First-principles data

Measurements on BN (P63/mmc) find a band gap of 6.4 eV (hexagonal, approximate).
Task: estimate the HSE06 hybrid DFT result for h-BN (started as P63/mmc).
Answer: calculated energy band gap 4.78 eV

In the lab, GeTe (R3m) shows a Poisson's ratio of 0.25 (rhombohedral, ceramic, 300 K, derived from ultrasonic sound velocities), a longitudinal speed of sound of 2.98 km/s (polycrystal, 300 K, resonant ultrasound), a transverse speed of sound of 1.959 km/s (rhombohedral, ceramic, 300 K, ultrasonic flaw detector) and a Debye temperature of 166 K (calorimetric, from liquid-helium-range heat capacity).
Task: estimate the PET-OMAD-S (machine-learned potential) result for α-GeTe.
Answer: C44 41.29 GPa, ν_VRH 0.220, isotropic aggregate V_P 3.471 km s⁻¹, polycrystalline transverse sound velocity 2.079 km s⁻¹ and θ_D from elastic constants 230.8 K

Q: What does DFT (PBE) give for AlFeLa2O6 (C2/m)?
A: The cell length a is 9.542 angstrom, the unit-cell edge length b is 5.497 angstrom, the unit-cell edge length c is 5.549 angstrom, the crystallographic density D_x is 6.388 g/cm^3, the average nearest-neighbor distance is 2.032 angstrom and the conventional unit-cell parameter β is 125.4 °.

Task: estimate the r2SCAN meta-GGA result for CuY2BaO5 (Immm) (remark: doubtful).
Answer: mean density of states in a window of roughly ±0.2 eV centred on E_F 0.095 states/eV per atom

Task: estimate the r2SCAN meta-GGA result for CdHgS2 (P3m1) (on the lattice of HgZnS2).
Answer: calculated smallest direct gap 0.553 eV

Q: What does GFN1-xTB (tight binding) give for Ti3VC2N2 (R3m) (-1.5% biaxial strain in the (0001) plane)?
A: The energy difference ΔE with respect to the unstrained lattice is 6.126 meV per atom and the mean biaxial stress (tension positive) is -7.721 GPa.

Task: estimate the SevenNet-l3i5 (machine-learned potential) result for Ru2WNb2Ta (P4mm) (-0.75% biaxial strain in the (110) plane).
Answer: energy difference ΔE with respect to the unstrained lattice 1.287 meV per atom and mean biaxial stress (tension positive) -1.709 GPa

When BiKS2 (R-3m) is measured, the optical gap is 1.55 eV (at room temperature, by diffuse reflectance, on a powder).
Task: estimate the DFT-LDA result for beta-BiKS2.
Answer: calculated energy band gap 1.38 eV